Calculated properties

Crystal	Symmetry	Method	E_f [eV atom⁻¹]	measured
Heusler AlTiCo2	-	PET-OMATPES (a learned potential that was trained on r²SCAN), at its own relaxed structure and not DFT's	-0.62	formation enthalpy = -220 kJ/mol, or -0.57 eV/atom (powder, 298 K, high-temperature direct synthesis calorimetry)
paramelaconite (Cu4O3)	-	HSE06+D3	-0.52	-
sulvanite Cu3NbSe4	P-43m	PBE+D3	-0.42	-
defect chalcopyrite cadmium thiogallate	-	BEEF-vdW	-0.71	-
rhombohedral Cr2(SO4)3 (chromium(III) sulphate)	R-3, No. 148	LAK	-1.79	formation enthalpy = -695.7 kcal/mol (298 K)
full-Heusler MnRh2Ge	-	DFT-r2SCAN	-0.59	-
c-boron nitride	-	LAK	-1.22	formation enthalpy = -266.1 kJ/mol (cubic (c-BN), 298 K)
hexagonal CuLa3GeSe7	P63, No. 173	r²SCANh	-1.70	-